{"formula": "intermetallic Ca5Au2", "sg": "C2/c, No. 15", "xc": "r²SCAN+rVV10", "average volume per atom [Å3/atom]": 31, "observed": "volume = 31.50 Å³/atom (diffraction)"}
{"formula": "GaAgSiSe4", "sg": "I-4, No. 82", "xc": "r²SCAN+rVV10", "average volume per atom [Å3/atom]": 24}
{"formula": "Cr3SbSe6", "sg": "R-3, No. 148", "xc": "r²SCAN+rVV10", "average volume per atom [Å3/atom]": 23}
{"formula": "LaPdSb (lanthanum palladium antimonide)", "sg": "P6_3mc, No. 186", "xc": "PBEsol", "average volume per atom [Å3/atom]": 24}
{"formula": "HfSeS", "sg": "R3m, No. 160", "xc": "r²SCAN+D4", "average volume per atom [Å3/atom]": 25}
{"formula": "cesium monoxide", "sg": "Pnnm, No. 58", "xc": "r²SCAN+rVV10", "average volume per atom [Å3/atom]": 31, "observed": "Cs2O (R-3m): volume = 33.10 Å³/atom (diffraction)"}
{"formula": "Ba2CaNbO5(OH)", "sg": "Cm", "xc": "r2SCAN", "average volume per atom [Å3/atom]": 14}
{"formula": "niobium oxide dibromide", "sg": "C2, No. 5", "xc": "r²SCAN+rVV10", "average volume per atom [Å3/atom]": 23}